When Li₄P₂O₇ (tetralithium pyrophosphate) (P1̄, #2) is calculated with DFT (r2SCAN), the average volume per atom is 10.9 Å^3/atom. In experiments on Li4P2O7 (P21/c), the volume is 10.96 Å³/atom (diffraction).
We ran r2SCAN+rVV10 on Ba2AsI (R-3m) and found that its conduction-band density of states effective mass is 1.08 m_0, its smallest principal value of the conduction-band effective mass tensor is 0.44 m_0, its maximum directional electron effective mass is 0.45 m_0, its CB to CB+1 separation ΔE at the CBM k-point is 2.04 eV, its density of states effective mass of holes mdh is 8.42 m_0 and its minimum eigenvalue of the hole effective-mass tensor is 3.09 m_0.
We ran DFT (r2SCAN) on Y₃SnN (Pm3̄m, #221) and found that its D_calc is 6.03 g cm⁻³, its decomposition energy ΔEd (compound minus competing phases) is 44 meV/atom, its E_coh is 5.28 eV/atom and its N(EF) is 0.54 per eV per atom.
When LiBaHS (P4/nmm) is calculated with DFT (r2SCAN), the net spin moment is 0.00 Bohr magnetons per atom.
When Sr3Ca2SnS6 (P1) (gap: HSE06, wavelength: 589, thickness: 500) is calculated with r2SCAN with independent particles and HSE06's gap, at long wavelengths, the long-wavelength refractive index (IPA) is 2.34 and the Δn(ω→0) in the IPA is 0.097.
When SrMgAu (Pnma, #62) is calculated with r2SCAN, for the best-conducting or the mean polarisation, the lowest plasmon energy (best-conducting or mean polarization) is 4.26 eV.
When K2PtBr4 (P4/mmm) is calculated with DFT (r2SCAN), the electric field gradient Vzz at the Br site is 39.98 10²¹ V/m², the field-gradient asymmetry (Vxx − Vyy)/Vzz at the Br nucleus is 0.09, the NQR transition frequency ν(⁷⁹Br) is 149.4 MHz and the quadrupole coupling constant (QCC) of bromine-79 is 298.4 MHz.
We ran DFT (r2SCAN) on ordered K₀.₅Na₀.₅CaCl₃ (R3, #146) and found that its average volume per atom is 28.2 Å^3/atom.
When Pb₂GeCl₆ (P2₁/c, #14) is calculated with r2SCAN+rVV10, the net spin moment is 0.00 Bohr magnetons per atom.
When K₂TiOF₄ (P4/mmm, #123) is calculated with HSE06, on the structure from r2SCAN, of the electrons alone, at long wavelengths, the refractive index from the HSE06 hybrid functional is 1.540 and the HSE06-calculated refractive-index anisotropy Δn is 0.327.
When BaGa2Se4 (Cccm) is calculated with DFT (r2SCAN), the calculated band gap is 2.28 eV.
We ran DFT (r2SCAN) on Sr₂Y₅As₅ (I4/mmm, #139) and found that its highest magnetic moment on any atom is 0.03 μ_B, its magnetization is 0.02 T and its magnitude of the spin polarisation of the Fermi-level density of states is 46 %.